Compound & Space group & observed & Functional & Remark & Result \\
\hline
Hf5CN4 & #166 & - & MACE-MPA-0 (machine-learned potential) & - & elastic constant C44 161.0 GPa; Poisson's ratio (Hill average) 0.268; longitudinal speed of sound in a polycrystal 5.921 km/s; transverse speed of sound in a polycrystal 3.335 km/s; elastic Debye temperature 485.2 K \\
rock-salt HfN & Fm-3m & C44 150 GPa (rock salt), Poisson's ratio 0.25 (cubic), Debye temperature 421 K (calorimetric) & GGA-PBE & - & elastic constant C44 119.0 GPa; Poisson's ratio (Hill average) 0.255; longitudinal speed of sound in a polycrystal 5.937 km/s; transverse speed of sound in a polycrystal 3.406 km/s; elastic Debye temperature 495.2 K \\
CaCu2SiTe4 & #121 & - & PET-OMAD-S (machine-learned potential) & - & elastic constant C44 4.31 GPa; Poisson's ratio (Hill average) 0.430; longitudinal speed of sound in a polycrystal 3.258 km/s; transverse speed of sound in a polycrystal 1.145 km/s; elastic Debye temperature 126.5 K \\
Ti3HfS8 & #115 & - & GFN1-xTB (tight binding) & - & elastic constant C44 14.44 GPa; Poisson's ratio (Hill average) 0.357; longitudinal speed of sound in a polycrystal 5.335 km/s; transverse speed of sound in a polycrystal 2.517 km/s; elastic Debye temperature 322.7 K \\
AgLiSb2O6 & #155 & - & MACE-MPA-0 (machine-learned potential) & - & elastic constant C44 21.18 GPa; Poisson's ratio (Hill average) 0.365; longitudinal speed of sound in a polycrystal 5.625 km/s; transverse speed of sound in a polycrystal 2.591 km/s; elastic Debye temperature 381.3 K \\
Mg2AsI & #160 & - & PET-OMat-S (machine-learned potential) & - & elastic constant C44 3.81 GPa; Poisson's ratio (Hill average) 0.311; longitudinal speed of sound in a polycrystal 3.017 km/s; transverse speed of sound in a polycrystal 1.579 km/s; elastic Debye temperature 163.9 K \\
MgCu3PdV3 & #99 & - & PET-MAD-S 1.6 (machine-learned potential) & - & elastic constant C44 80.88 GPa \\
Ga3P2Sb & #156 & - & LDA & doubtful & elastic constant C44 37.33 GPa; Poisson's ratio (Hill average) 0.256; Vickers hardness (empirical estimate) 6.451 GPa; longitudinal speed of sound in a polycrystal 5.159 km/s; transverse speed of sound in a polycrystal 2.955 km/s; elastic Debye temperature 347.6 K \\
Al4CuPd & #123 & - & PET-OMat-S (machine-learned potential) & - & elastic constant C44 45.63 GPa; Poisson's ratio (Hill average) 0.302; longitudinal speed of sound in a polycrystal 5.919 km/s; transverse speed of sound in a polycrystal 3.152 km/s; elastic Debye temperature 408.1 K \\
rock-salt ZrN & Fm-3m & C44 138 GPa (295 K, neutron scattering), Poisson's ratio 0.25, Debye temperature 515 K (B1, calorimetric, computed per mole of metal atoms only, low-temperature specific heat) & rSCAN & - & elastic constant C44 128.2 GPa; Poisson's ratio (Hill average) 0.248; longitudinal speed of sound in a polycrystal 8.132 km/s; transverse speed of sound in a polycrystal 4.710 km/s; elastic Debye temperature 679.3 K \\
chalcopyrite AgGaS2 & I-42d & C44 24.1 GPa (tetragonal, single crystal, 298 K), Poisson's ratio 0.37, Debye temperature 255 K (T -> 0 K) & MACE-MPA-0 (machine-learned potential) & - & elastic constant C44 27.76 GPa; Poisson's ratio (Hill average) 0.351; longitudinal speed of sound in a polycrystal 4.265 km/s; transverse speed of sound in a polycrystal 2.042 km/s; elastic Debye temperature 243.2 K \\
SnMgN2 & #156 & - & LDA & doubtful & elastic constant C44 55.58 GPa; Poisson's ratio (Hill average) 0.279; longitudinal speed of sound in a polycrystal 6.420 km/s; transverse speed of sound in a polycrystal 3.554 km/s; elastic Debye temperature 492.9 K \\